Experimentally, Ni2CuSn (Fm-3m) has a volume of 13.05 Å³/atom (diffraction). With DFT (r2SCAN), we obtain for Ni2CuSn (space group Fm-3m) a V/N of 12.9 Å³ per atom.
Calculations on monoclinic sodium silver gallium oxide NaAgGa₂O₄ (space group P2₁, No. 4) with DFT (r2SCAN) yield a bulk modulus of 93 GPa.
With DFT (r2SCAN), we obtain for monoclinic BaBS₃ (space group P2₁/c, No. 14) (temperature: 300) a κ_L along c at 300 K (r2SCAN-BTE) of 0.78 W/m·K.
Calculations on cubic calcium thorium oxide Ca₆ThO₈ (space group Fm3̄m, No. 225) with DFT (r2SCAN) yield a ΔE_f of -3.25 eV atom⁻¹.
Calculations on hexagonal potassium niobium selenide KNbSe₂ (space group P6₃/mmc, No. 194) with r²SCAN+rVV10 yield a calculated bandgap of 0.88 eV.
Calculations on trigonal RbGeIO₆ (space group P312, No. 149) with Boltzmann equation in r²SCAN yield a relative coherence contribution to the lattice thermal conductivity at 300 K (BTE, r2SCAN) of 2.05 %, a highest-to-lowest directional ratio of lattice thermal conductivity κ_l at 300 K obtained by solving the BTE with r2SCAN force constants of 6.15, a lattice contribution to the thermal conductivity along the least conducting axis at 300 K, calculated by solving the BTE with the r²SCAN functional of 1.39 W/m·K, a mean fractional phonon linewidth at T = 300 K from r²SCAN Boltzmann transport calculations of 1.27 %, an orientation-averaged phonon thermal conductivity at 300 K from r²SCAN Boltzmann transport calculations of 6.14 W/m·K and a r2SCAN orientationally averaged lattice thermal conductivity κ_lat for 20 nm grains at 300 K of 3.16 W/m·K.
With DD-r²SCANH with spin-orbit coupling, we obtain for Ba2AgScO4 (space group P4/mmm) a DD-r²SCANH E_g(min. direct) − E_g(fundamental) of 0.19 eV.
Calculations on Li3ZnAl2 (space group P21/m) with r²SCAN with the coupling to phonons yield a r2SCAN electronic specific heat coefficient γ, including any spin-orbit correction of 2.67 mJ/(mol K²).
Calculations on monoclinic BiSb₃S₆ (space group P2₁/m, No. 11) with strained cells' stresses (r²SCAN+rVV10) yield an AMSET input longitudinal modulus of 57 GPa.
With DFT (r2SCAN), we obtain for tetragonal Li₂EuSiS₄(110) surface (space group I4̄2m, No. 121) a γ_surf of 0.57 J m-2.
Calculations on MgTa2N4 (space group Cmcm) with DFT (r2SCAN) yield a highest Γ-point phonon frequency without LO–TO splitting of 869 cm-1, a min. optical phonon freq. of 22 cm-1 and a root mean square phonon frequency ω_rms of 423 cm-1.
With DFT (r2SCAN), we obtain for hexagonal titanium aluminum germanide Ti₆AlGe (space group P6̄m2, No. 187) a ΔE_f of -0.36 eV atom⁻¹.
With DFT (r2SCAN), we obtain for orthorhombic zirconium gallium oxide Zr₃GaO (space group Cmcm, No. 63) a r2SCAN plasma frequency of 3.39 eV, an electrical resistivity of a square nanowire 8 nm wide at 300 K (r2SCAN) of 28.4 μΩ-cm, a phonon-limited resistivity at 77 K from the Ziman formula (r2SCAN) of 5.68 μΩ-cm, a r2SCAN Drude scattering time τ at 300 K of 10.2 fs, a phonon-limited temperature coefficient of resistivity α (r2SCAN, 300 K) of 0.375 % per K and a ratio of the largest to the smallest principal resistivity calculated with r2SCAN of 6.10.
Calculations on cubic Hf₄BN₃ (space group Pm3̄m, No. 221) with Eliashberg theory (on r²SCAN's linear response, with PBEsol's spin-orbit correction) yield a clean-limit coherence length (r2SCAN, with any SOC correction) of 164 nm, a λ⟨ω²⟩ (r2SCAN, with any SOC correction) of 1032 meV² and an Allen–Dynes logarithmic average frequency of 26.2 meV.
Calculations on rhombohedral ZnGe(SO₄)₃(011̄2) surface (space group R3c, No. 161) with DFT (r2SCAN) (remark: may be polar) yield a γ_surf of 0.53 J m-2.
With r²SCAN+rVV10, we obtain for orthorhombic DyAlO₃ a V/N of 10.1 Å³ per atom.